First-principles data

With TM, we obtain for trigonal intermetallic Mg4Rh2Ag3 in P-3m1 an electronic density of states near the Fermi level (within about 0.4 eV) of 0.311 states/eV per atom.
Calculations on trigonal Mg3La3Cu3As5P in P31m with AM05 (remark: doubtful: it includes the strain energy of another functional's geometry) yield a ΔH_f of -0.83 eV per atom.
Calculations on PdNi in P3m1 with WC yield a total magnetic moment per atom of 0.51 μ_B/atom.
With r²SCAN+rVV10, we obtain for NiCu3 in P4/mmm an electronic density of states near the Fermi level (within about 0.2 eV) of 0.528 states/eV per atom and a mean carrier speed at the Fermi energy of 5.377 10⁵ m/s.
With DFT-HSE06, we obtain for the (11-20) facet of rhombohedral intermetallic Ba2PtNi in R3m (film thickness 8.6 Å) (remark: doubtful) a WF of 2.43 eV.
With DFT-r2SCAN, we obtain for TaNi in P4/mmm an electronic density of states near the Fermi level (within about 0.4 eV) of 0.894 states/eV per atom.
With DFT-r2SCAN, we obtain for P_{C} (next to 4 Si) in trigonal WSi2C3 in P3m1 (1/12 substitution) a lattice constant a of 3.137 Å, a c of 8.225 Å, an average nearest-neighbor distance at the 4-coordinate dopant site of 2.190 Å and a lattice volume change on a per-atom basis of 4.281 %.
Calculations on trigonal ScIn4GaN6 (scandium indium gallium nitride) in P3 with DFT-HSE06 yield a computed widest DOS gap near the Fermi level E_F of 1.879 eV and a computed energy gap between occupied and unoccupied states of 1.879 eV.
With vdW-DF-cx, we obtain for Cu4SiGeSe6 in Cm (remark: doubtful: it includes the strain energy of another functional's geometry) a ΔH_f of -0.14 eV per atom.
With WC, we obtain for the (100) facet of tetragonal Y3PSb2 in I4/mmm (film thickness 8.4 Å) (remark: doubtful: it includes the strain energy of another functional's geometry) a surface energy of 1.20 J/m².
With SevenNet-l3i5 (machine-learned potential), we obtain for KOsF6 in R-3 an average volume per atom of 15.9 Å^3/atom. When it is measured, the volume is 15.14 Å³/atom (diffraction).
Calculations on Ba2AgB2O6 in C2/m with DFT-r2SCAN yield an electronic density of states near the Fermi level (within about 0.4 eV) of 0.113 states/eV per atom.
Calculations on orthorhombic intermetallic Ni6Co4CuAl in Imm2 with DFT-r2SCAN (remark: doubtful: it includes the strain energy of another functional's geometry) yield a ΔH_f of -0.08 eV per atom.
Calculations on the (001) facet of tetragonal intermetallic Fe4Co3 in I4/mmm (film thickness 9.8 Å) with DFT-r2SCAN yield a surface energy of 2.81 J/m².
With vdW-DF2, we obtain for the (010) surface of Lu2Si2O7 in P21/c (10.6 Å film) (remark: doubtful: it includes the strain energy of another functional's geometry) a surface energy of 1.11 J/m².
With AM05, we obtain for Cl_{Se} in cubic Au3VSe4 (gold vanadium selenide) in P-43m (1/16 substitution) a net spin magnetization integrated over the cell of 1 Bohr magnetons and a highest spin moment of any atom of 1.136 Bohr magnetons.
With r²SCAN+D3(BJ), we obtain for monoclinic VSnPtS6 (vanadium tin platinum sulfide) in Cm an electronic density of states near the Fermi level (within about 0.4 eV) of 0.291 states/eV per atom, a spin polarisation near the Fermi level of 65.98 % and a highest spin moment of any atom of 1.258 Bohr magnetons.
With DFT-PBEsol, we obtain for the (110) surface of In3Se2S2 in C2/m (11.1 Å film) a surface energy of 0.48 J/m².
Calculations on the (100) facet of tetragonal intermetallic NiSn4 in P4/nbm (film thickness 12.5 Å) with DFT-r2SCAN (remark: doubtful) yield a surface energy of 0.70 J/m².
With r²SCAN+rVV10, we obtain for a neutral Mg vacancy (6-fold site) in Mg2GaAl3O8 in R3m (56-atom cell, from the pure elements) (remark: doubtful: it includes the strain energy of another functional's geometry) a formation energy of 9.49 eV.
Calculations on neutral V_{Sn} in tetragonal intermetallic Sr3Ru4Sn4 in I-42m (33-atom simulation cell, with respect to the elemental phases) with optB88-vdW (remark: doubtful: it includes the strain energy of another functional's geometry) yield a formation energy of 2.71 eV.
With DFT-PBEsol, we obtain for Au_{Ag} in rhombohedral SrAg3Se3 (strontium silver selenide) in R-3 (1/12 substitution) an electronic density of states near the Fermi level (within about 0.4 eV) of 0.635 states/eV per atom.
Calculations on Zn_{Ru} in orthorhombic ruthenium dinitride in Pnnm (1/8 substitution) with MS-PBEl (remark: doubtful: it includes the strain energy of another functional's geometry) yield an energy of substitution of 0.37 eV.
With DFT-HSE06, we obtain for tetragonal Ac4Cu4O4SeS3 in I4mm a ΔH_f of -2.20 eV per atom.
Calculations on neutral V_{Rh} (6-fold site) in tetragonal AgRh5Se8 (silver rhodium selenide) in I-4m2 (28-atom simulation cell, with respect to the elemental phases) with DFT-PBEsol yield a formation energy of 1.90 eV.
Calculations on K substituting for Sr in Sr3Pt in P312 (1 in 18) with DFT-r2SCAN yield a lattice constant a of 7.439 Å, a c of 7.128 Å, an average nearest-neighbor distance at the 2-coordinate dopant site of 3.213 Å and a lattice volume change on a per-atom basis of 0.545 %.
With DFT-r2SCAN, we obtain for AgAlTe2 in I-42d an average volume per atom of 30.7 Å^3/atom. When it is measured, the volume is 29.31 Å³/atom (diffraction).
Calculations on the (101) facet of tetragonal La2Hf2O5Se2 in I4/mmm (film thickness 8.0 Å) with DFT-PBEsol yield a VBM depth below vacuum of 4.16 eV.
With r²SCAN+D3(BJ)-ATM, we obtain for the (010) facet of monoclinic Mg5VO6 (magnesium vanadium oxide) in C2/m (film thickness 9.0 Å) (remark: doubtful: it includes the strain energy of another functional's geometry) a surface energy of 2.54 J/m².
With DFT-HSE06, we obtain for As_{Sn} in cubic intermetallic Ta3Sn in Pm-3n (1/8 substitution) an energy of substitution of -0.63 eV.
With DFT-PBEsol, we obtain for orthorhombic intermetallic Rh5Sn in Cmmm an average volume per atom of 14.4 Å^3/atom.
With DFT-PBEsol, we obtain for Cd substituting for Al (next to 4 Co and 4 Ni) in CoNi3Al4 in Pmmm (1 in 16) an electronic density of states near the Fermi level (within about 0.4 eV) of 0.529 states/eV per atom.